Calculated properties

At the DFT-PBEsol level, a (11-20) film of Ba3Au (about 14 Å thick, with Cu for the outermost Au) shows a density of states within about 0.2 eV of the Fermi energy of 1.272 states/eV per atom. At the hybrid DFT (HSE06) level, FeB (P-6m2) shows an average volume per atom of 7.8 Å³/atom. As measured, FeB (Pnma) has a volume of 8.23 Å³/atom (300 K, diffraction). At the HSE06+D3 level, an ultrathin sheet of Bi$_3$SbS$_2$Te$_4$ (Pm) (layer count 1) (remark: doubtful) shows an E$_{vac}$ − E$_{CBM}$ of 4.38 eV. At the rev-vdW-DF2 level, BiSbSeTe$_2$ (P2/m) shows a ΔH$_f$ of -0.24 eV per atom. At the PBEsol+DMFT level, LaMnOTe$_2$ (C2/m) (remark: not the ground state) shows a largest lasting magnetic moment of any d shell in the paramagnetic regime of 4.395 μ_B and a largest equal-time local magnetic moment of any d shell of 4.450 μ_B. At the DFT-PBEsol level, Y2HfP3 (I4/mmm) (remark: without LO-TO splitting) shows a highest Γ-point phonon frequency of 342 cm^-1. According to PBEsol+SOC, the (001) surface of UWC2 (Pnma) (16.5 Å film) has an electron work function of 4.84 eV. At the DFT (r2SCAN) level, a neutral missing Ti atom (Va$_{Ti}$) in TiVInC (P$\bar{3}$m1) (32-atom supercell, referenced to the pure elements) shows a formation energy of 4.87 eV. At the r2SCAN+SOC level, Bi substituting for Sn in SnSbAs2 (R3m) (1 in 7) shows a density of states within about 0.4 eV of the Fermi energy of 0.375 states/eV per atom. At the DFT-PBEsol level, a Cd atom occupying an Al lattice site (Cd$_{Al}$) in CoAl$_2$ (P4/mmm) (on 1 of 16 sublattice sites) shows a density of states within about 0.4 eV of the Fermi energy of 0.453 states/eV per atom. According to DFT (r2SCAN), a neutral missing C atom (v$_{C}$) (site 1 of 7) in Hf$_3$Ta$_4$C$_7$ (P1) (42-atom host supercell) has a density of states within about 0.4 eV of the Fermi energy of 0.229 states/eV per atom. At the DFT (r2SCAN) level, La2Y3Bi4Sb (Imm2) shows a ΔH$_f$ of -1.25 eV per atom. According to DFT (LDA), a neutral Ga vacancy (next to 3 As and 1 P) in Ga3Al3PAs5 (Pm) (24-atom cell) has a computed largest energy gap near the Fermi level of 0.752 eV and a computed HOMO-LUMO gap of 0.000 eV. According to DFT (r2SCAN), a Pd atom occupying a Cu lattice site (Pd$_{Cu}$) (12-fold site) in Cu$_7$Al$_6$ (R$\bar{3}$m) (on 1 of 28 sublattice sites) (remark: doubtful) has a density of states within about 0.4 eV of the Fermi energy of 0.287 states/eV per atom. According to PET-OMat-S (machine-learned potential), Ag$_2$SnSe$_3$(010) (Cmc2$_1$) (11.0 Å thick film) has a surface formation energy of 0.18 J/m2. At the DFT (r2SCAN) level, a Ni atom occupying a Co lattice site (Ni$_{Co}$) in BaCoGa$_6$ (P4/mmm) (on 1 of 4 sublattice sites) shows a density of states within about 0.4 eV of the Fermi energy of 0.443 states/eV per atom. At the DFT-PBEsol level, CaPdAgZn (R3m) (remark: without LO-TO splitting) shows a highest Γ-point phonon frequency of 202 cm^-1. According to r2SCAN+rVV10, a Ni atom occupying a Pd lattice site (Ni$_{Pd}$) in Pd$_3$Au$_3$Ga$_2$ (P$\bar{6}$2m) (on 1 of 9 sublattice sites) has a ΔE$_{sub}$ of 0.75 eV. At the DFT (r2SCAN) level, NaTeAsO5 (P-1) shows a median of the energy distribution of optical transitions of 8.134 eV. At the rMS-RPBEl level, a neutral P vacancy in In3PAs2 (P63mc) (36-atom cell, from the pure elements) (remark: doubtful: it includes the strain energy of another functional's geometry) shows a formation energy of 2.15 eV. According to DFT-PBEsol, a Ga atom occupying an Al lattice site (Ga$_{Al}$) (site 5 of 5) in CoPtNi$_3$Al$_5$ (P4mm) (on 1 of 20 sublattice sites) has a density of states within about 0.4 eV of the Fermi energy of 0.468 states/eV per atom. At the SCAN level, the (110) surface of CdSiSb2 (I-42d) (9.0 Å film) (remark: doubtful: it includes the strain energy of another functional's geometry) shows a surface formation energy of 0.54 J/m2. At the DFT (r2SCAN) level, Co substituting for Nb in Mg3Nb6O11 (P-3m1) (1 in 12) shows a unit-cell edge length a of 6.023 Å, a lattice parameter c of 7.432 Å, a doped-site bond distance d$_{avg}$, averaged over the 5 nearest neighbours of 2.186 Å and a per-atom volume change ΔV/V$_0$ of -1.039 %. According to hybrid DFT (HSE06), Ca$_4$Pd$_2$N(100) (I4/mmm) (4.7 Å thick film) has an electron work function of 2.64 eV. According to mBEEF, BaMgZn$_2$Ga$_2$ (P$\bar{3}$m1) has a density of states within about 0.4 eV of the Fermi energy of 0.444 states/eV per atom. At the hybrid DFT (HSE06) level, In substituting for Zn in HfPd9Zn2 (P4/mmm) (1 in 4) shows a ΔE$_{sub}$ of -0.84 eV. According to DFT (r2SCAN), a Rh atom occupying a Si lattice site (Rh$_{Si}$) in 2H-SiC (P6$_3$mc) (on 1 of 36 sublattice sites) (remark: doubtful) has a net spin magnetisation per cell of 1 μ_B and a largest local magnetic moment (spin contribution) of 0.360 μ_B. At the r2SCAN+rVV10 level, TiPtS$_2$Se$_2$ (Pm) shows a unit-cell edge length a of 5.884 Å, a b-axis lattice constant of 3.544 Å and a lattice parameter c of 5.928 Å. At the DFT-PBEsol level, SrCaSi$_2$N$_2$ (P2$_1$/m) shows a crystallographic density D$_x$ of 3.615 g/cm³, a ⟨d$_{NN}$⟩ of 1.958 Å, a unit-cell edge length a of 7.126 Å, a b-axis lattice constant of 3.770 Å, a lattice parameter c of 7.302 Å and a conventional unit cell angle β of 97.08 °. At the r2SCAN+SOC level, Au substituting for Ir in Mg2Ir2Si (C2/m) (1 in 12) shows a density of states within about 0.4 eV of the Fermi energy of 0.358 states/eV per atom. At the DFT-PBEsol level, Na$_2$Cu$_2$CrTe$_4$(010) (C2/m) (7.9 Å thick film) shows a net spin moment of 0.31 Bohr magnetons per atom. At the r2SCAN+D3(BJ) level, rhombohedral SbI$_3$ (R$\bar{3}$) shows a computed largest energy gap near the Fermi level of 2.282 eV and a computed HOMO-LUMO gap of 2.282 eV. In the lab, it shows a band gap of 2.1 eV (single crystal, 295 K, optical absorption).